With PBE0@PBE, we obtain for GaBPSb in P3m1 (+4.5% biaxial strain in the (0001) plane) a calculated minimum direct energy gap of 1.416 eV. When unstrained PbSe (rocksalt, Fm-3m) is measured, the smallest direct gap is 0.29 eV (300 K). Calculations on rock-salt PbSe (+0.75% (001) biaxial strain) with GW (G0W0@PBE) yield a calculated minimum direct energy gap of 0.650 eV. In experiments on ZnS (2H, P63mc) at ambient pressure, the band gap is 3.91 eV (2 K, gap at Gamma). With DFT (r2SCAN), we obtain for wurtzite ZnS in P63mc (at 5 GPa) a calculated minimum direct energy gap of 3.065 eV. Experimentally, SrTe (Fm-3m) has a smallest direct gap of 3.6 eV (optical spectroscopy). Calculations on B1 SrTe with DFT-PBEsol yield a calculated minimum direct energy gap of 2.326 eV. Calculations on CaLi₂O₄Pb in I-42m, no. 121 (lattice fixed to that of Li₂CaGeO₄) with DFT (LDA) yield a calculated minimum direct energy gap of 1.803 eV. With B3LYP, we obtain for 2H-CGe (+1% (0001) biaxial strain) a calculated minimum direct energy gap of 4.397 eV. With hybrid DFT (HSE06), we obtain for Al₂InN₃ in P3m1, no. 156 a calculated minimum direct energy gap of 2.319 eV. When InP (P63mc) is measured, the band gap is 1.42 eV (nanostructure, 300 K, photoluminescence). With DFT-PBEsol, we obtain for wurtzite InP in P63mc a calculated minimum direct energy gap of 0.622 eV. With HSE06@PBE, we obtain for niningerite (MgS) (+3% [110]/[001] shear strain) a calculated minimum direct energy gap of 4.796 eV. Measurements on unstrained CaS (Fm-3m) find a smallest direct gap of 5.34 eV. With HSE06@PBE, we obtain for B1 CaS (+2.4% [001] uniaxial strain) a calculated minimum direct energy gap of 4.391 eV. With GW (G0W0@PBE), we obtain for BeS₂Zn in P3m1, no. 156 (under uniaxial strain of +3% in the [0001] direction, other dimensions fixed) a calculated minimum direct energy gap of 4.245 eV. Calculations on KLiTe in P4/nmm (+2% uniaxial strain along [001], other dimensions held) with mBJ yield a calculated minimum direct energy gap of 3.908 eV. Calculations on AlIn₂P₃ in I-4m2, no. 119 with HSE06@PBE yield a calculated minimum direct energy gap of 2.078 eV. Calculations on C₂SnTi in P-4m2, no. 115 with DFT-PBEsol yield a calculated minimum direct energy gap of 1.440 eV. In experiments on Ag2S (P21/c), the band gap is 1.03 eV. With WC, we obtain for Ag₂S in Pn-3m, no. 224 a calculated minimum direct energy gap of 1.789 eV. With HSEsol, we obtain for strontiofluorite (F₂Sr) a calculated minimum direct energy gap of 9.086 eV. Experiment gives In0.5Al0.5P (zincblende random alloy, F-43m) a smallest direct gap of 2.6 eV (film, low-temperature optical absorption). With DFT (r2SCAN), we obtain for AlInP₂ in P-4m2, no. 115 (-3.6% [100] uniaxial strain) a calculated minimum direct energy gap of 1.924 eV. Calculations on 2H-AgAlO₂ (pressurized to 4 GPa) with HSE06@PBE (remark: doubtful: the step to a band edge, which was taken from another method's bands, may not hold here) yield a calculated minimum direct energy gap of 4.040 eV. With PBEsol+D3+SOC, we obtain for cubic Rb₂Se (pressurized to 0.5 GPa) a calculated minimum direct energy gap of 2.169 eV. Calculations on AsB₂Sb in R3m, no. 160 (+3% [0001] uniaxial strain) with PBE0@PBE yield a calculated minimum direct energy gap of 2.919 eV. Measurements on unstrained BaO3Ti (tetragonal, P4mm) find a smallest direct gap of 3.05 eV (single crystal, 298 K, from k^2 extrapolation, optical absorption edge). With DFT-PBE, we obtain for rhombohedral BaO₃Ti (+1% (0001) biaxial strain) a calculated minimum direct energy gap of 2.824 eV. Calculations on PbSb2O6-type O₆Sb₂Sr in P-31m, no. 162 with DFT-PBEsol yield a calculated minimum direct energy gap of 3.237 eV. In the lab, BN (hexagonal (layered), P63/mmc) shows a smallest direct gap of 6.42 eV (film, 300 K, photocurrent excitation spectroscopy). With DFT (r2SCAN), we obtain for BN in F-43m (-1.5% biaxial strain in the (001) plane) a calculated minimum direct energy gap of 9.570 eV. In the lab, unstrained AsB (F-43m) shows a smallest direct gap of 4.12 eV (298 K, ellipsometry). With DFT-PBE, we obtain for zinc-blende AsB (-1.6% (111) biaxial strain) a calculated minimum direct energy gap of 3.017 eV.